Computed values

## BiCrCl6 (C2), on the lattice of BiCrBr6
HSE06 hybrid DFT results
electron effective mass: 2.48 m₀

## NbW4Mo2 (Cm, #8)
r2SCAN meta-GGA results
lattice parameter a: 18.32 Å
lattice constant b: 4.499 Å
c-axis length: 2.753 Å
mass per unit volume: 15.01 g/cm3
average nearest-neighbor distance ⟨d_NN⟩: 2.728 Å
conventional-cell β: 95.82 degrees

## MoCo4Pt (F-43m, #216)
r2SCAN meta-GGA results
remark: doubtful
magnetic moment per atom: 1.1 Bohr magnetons per atom

## Au4Ag2Cd3 (C2/m, #12), (010)-plane biaxial strain: -1.6%
HLE17 results
electronic DOS in a window of about ±0.2 eV centered on the Fermi energy: 0.287 states/eV per atom

## Cu2ZnZrSe4 (Aem2, #39)
r2SCAN meta-GGA results
total-energy difference E − E(ordered I-42m): 66.74 meV per atom

## C10H5F5Fe (P21/m)
rev-vdW-DF2 results
theoretical E_g (direct): 2.778 eV

## AgNiI4 (C2), +1.5% shear strain between [010] and [100]
DFT (PBEsol) results
average nearest-neighbor distance ⟨d_NN⟩: 2.511 Å
minimum first-shell distance around Ni: 2.461 Å
longest Ni–X distance (X = first-shell neighbor): 2.472 Å

## CH4N2S (P21212, #18), pressurized to 0.5 GPa
r²SCAN+D3(BJ) results
remark: doubtful
hole conductivity effective mass (directional harmonic mean): 1.718 m₀

## C6H2B2Cl2Se4 (P-1, #2), (001)-plane biaxial strain: -1%
r²SCAN+D3(BJ) results
remark: doubtful
hole conductivity effective mass (directional harmonic mean): 2.688 m₀

## C2ZnN2Se2 (C2/m), at 0.5 GPa
DFT-LDA results
volume: 17 A^3/atom

## Na3CrO4 (I-42m, #121)
DFT (PBEsol) results
volume: 14 A^3/atom

## FePd8 (I4/mmm, #139)
OFR2 results
electronic DOS in a window of about ±0.2 eV centered on the Fermi energy: 0.960 states/eV per atom
spin polarisation of the electronic states near the Fermi level: -26.20 %
max. atomic spin moment m_s: 3.368 μ_B

## H8N2ClF (F-43m, #216), pressurized to 2.5 GPa
BEEF-vdW results
volume: 8 A^3/atom

## Mg6S5Se (R3m, #160)
PET-OMAD-S (machine-learned potential) results
lowest zone-center optical phonon frequency (negative if imaginary): 34.61 cm⁻¹

## Mg3HgZnS5 (R3m, #160), (11-20)-plane biaxial strain: +0.5%
HSE06 hybrid DFT results
theoretical E_g (direct): 2.223 eV
strain energy E_s: 0.301 meV per atom
mean in-plane stress (negative in compression): 0.502 GPa

## TaW3Se8 (Pmm2, #25)
rev-vdW-DF2 results
volume: 21 A^3/atom

## LaPdP (P63/mmc, #194)
DFT (PBEsol) results
volume: 20 A^3/atom

## Pd2BiTe (P-6m2, #187)
HSE06 hybrid DFT results
bulk modulus B: 104 GPa

## Ta7Pt6 (R-3m, #166), [11-20] axis strained uniaxially by -0.5%
MACE-MPA-0 (machine-learned potential) results
volume: 17 A^3/atom

## Sr2SnO4 (P21/c, #14), [010] axis strained uniaxially by +0.8%
PBE0 results
theoretical energy gap: 4.8 eV
measured: unstrained Sr2SnO4 (Cmce): optical gap 4.6 eV (roughly, at an unstated temperature, by optical absorption)

## Cu4ZnGe (P-1, #2)
DFT (PBEsol) results
remark: doubtful: it relaxed to a cell whose proportions differ from the given one's by over 8%
ΔH_f: 0.0 eV atom⁻¹

## Tl4MnHfF12 (R-3m, #166), pressurized to 6 GPa
DFT (PBEsol) results
magnetic moment per atom: 0.2 Bohr magnetons per atom

## MgLa2HfO6 (R3, #146)
SevenNet-l3i5 (machine-learned potential) results
remark: without LO-TO splitting
highest optical phonon frequency at Γ: 680 cm⁻¹

## Y3Ga2Al2N7 (R3m)
r²SCAN+SOC results
hole conductivity effective mass (directional harmonic mean): 0.504 m₀